First-principles data

| Crystal | Symmetry | System | experimental value | Functional | Remark | Result |
|---|---|---|---|---|---|---|
| Zr2TiFe3 | R-3m | - | - | PET-OMat-S (machine-learned potential) | - | bulk modulus 125 GPa |
| BaPdO₃ | No. 221 | - | - | PBEsol | - | density of states within about 0.2 eV of the Fermi level 1.091 states/eV per atom; energy relative to the P63mc structure 154.4 meV/atom |
| InSc2Hf | P4/mmm | - | - | MS1 | - | volume 22.8 Å³/atom |
| Sn₂Bi₂Te₄S | No. 8 | - | - | PBEsol | - | highest zone-centre vibration of the computed cell 204.1 cm⁻¹ |
| Mg₂ZrO₄ | No. 74 | - | - | HSE06 | - | theoretical band gap 5.53 eV |
| ScAgO₂ | No. 194 | 12 GPa | - | r2SCAN | - | change in volume -7.464 % |
| ordered Cs₀.₅K₀.₅NaTe | No. 99 | - | - | PBEsol | without LO-TO splitting | top optical phonon 179 cm-1 |
| Sr₄CdO₅ | No. 139 | - | - | r2SCAN | - | lowest optical phonon at the zone centre (negative if imaginary) -60.15 cm⁻¹; mean electronic relative permittivity 3.941; long-wavelength refractive index (mean over directions) 1.985; birefringence (extraordinary less ordinary index) -0.007 |
| α-Bi₂SeO₅ | No. 39 | - | a = 11.425, b = 16.244, c = 5.487 Å (293 K, diffraction, on the paper's own axes) | r2SCAN+D3(BJ) | - | lattice constant a 11.36 Å; lattice constant b 16.27 Å; lattice constant c 5.480 Å; density 7.567 g/cm³; mean distance to the nearest neighbour 1.928 Å |
| Pt2CuAl | Pmmm | - | - | r2SCAN | - | electron-phonon coupling constant λ 0.158; electrons' mean free path at 300 K 29.31 nm |
| Ba₃Te | No. 12 | - | - | AM05 | - | density of states within about 0.4 eV of the Fermi level 1.326 states/eV per atom |
| Li₄HgP₂ | No. 166 | - | - | GAM | - | volume 19.6 Å³/atom |
| Pb₃SnS₄ | No. 166 | (0001)-plane biaxial strain: +1.2% | - | SevenNet-0 (machine-learned potential) | - | energy relative to the unstrained cell 1.425 meV/atom; mean in-plane stress, positive in tension 0.723 GPa |
| TiMoSi2 | Pmm2 | - | - | r2SCAN | - | energy of formation -0.37 eV/atom |
| RbPS₃ | No. 71 | - | - | HSE06 | - | theoretical smallest direct gap 2.749 eV |
| CoPt₈ | No. 139 | (001)-plane biaxial strain: +0.75% | - | LDA | - | net moment 0.44 μB/atom |
| ordered Mg₀.₅Cd₀.₂₅Zn₀.₂₅O | No. 115 | +1% axial strain along [001] at fixed cross-section | - | M06-SX | - | theoretical band gap 3.15 eV |
| ZrTiClF₅ | No. 107 | - | - | SOGGA | not the ground state; doubtful: it includes the strain energy of another functional's geometry | energy of formation -3.02 eV/atom |
| Sc₃Co₆ZnIn₂ | No. 12 | - | - | HISS+SOC | - | density of states within about 0.4 eV of the Fermi level 0.260 states/eV per atom |
| Pb₄CdSTe₄ | No. 160 | under +2.4% shear between [112̄0] and [11̄00] | - | r2SCAN | - | lowest optical phonon at the zone centre (negative if imaginary) 24.96 cm⁻¹ |
| ordered CdS₀.₈Se₀.₂ | No. 8 | under uniaxial strain of +3% in the [010] direction | - | HSE06 | - | theoretical band gap 1.87 eV |
| ordered Mo₀.₅W₀.₅Te₂ | No. 187 | m/n superlattice, m = 1, n = 1 | - | HSE12s | - | theoretical band gap 1.10 eV |
| CuNiO₂ | No. 12 | (001)-plane biaxial strain: -0.5% | - | N12 | - | net moment 0.25 μB/atom |
| Ca₃Mg₃Ag₂Au₄ | No. 8 | - | - | HSE06 | - | volume 22.8 Å³/atom |